DFT results

MnCoRuGa [F-43m] by r²SCAN -> electrons per atom (filled shells, Ga 4s) 1.2, band centre from the Fermi level (filled shells, Ga 4s) -7.35 eV, electrons per atom (filled shells, Ga 4p) 2.5, band centre from the Fermi level (filled shells, Ga 4p) -3.66 eV
BiCu3Cr4O12 [Im-3] by r2SCAN+U -> magnetisation 0.36 T, spin polarisation at Fermi level 100 %; vs lab value: BiCu3Cr4O12 (A-site ordered quadruple perovskite, low-temperature charge-disproportionated phase, C2/m): saturation moment per atom 0.25 μB (powder, SQUID magnetometry)
AgAuSb4 [P21/c] by HSE06 -> calculated band gap 0.00 eV
Ca8Ag2Bi [C2/m] by r²SCAN -> permittivity at 633 nm (ε1) -7.2, permittivity at 633 nm (ε2) 8.7
germanium [I4/mmm] by r²SCAN -> electrons per atom (filled shells, Ge 4s) 1.3, band centre from the Fermi level (filled shells, Ge 4s) -9.31 eV, electrons per atom (filled shells, Ge 4p) 2.7, band centre from the Fermi level (filled shells, Ge 4p) -3.81 eV
ScZrIr [Pnma] by r²SCAN -> volume 20.3 Å³ per atom
C12H12F4O8Zn [P-1] by r2SCAN+rVV10 shifted to the HSE06 gap -> onset of direct absorption at 1 per μm 4.35 eV, calculated onset above band gap 0.02 eV, onset of direct absorption at 10 per μm 4.37 eV, direct absorption at 589 nm 0.00 per μm, efficiency of an ideal solar cell 0.5 μm thick by direct absorption 0.0 %
EuHP4O12 [P-1] by r²SCAN -> bulk over shear modulus 1.07, longitudinal sound speed 4.70 km/s, transverse sound speed 3.04 km/s, mean sound speed 3.33 km/s, Debye temperature 424 K, minimum lattice thermal conductivity 1.1 W/(m K)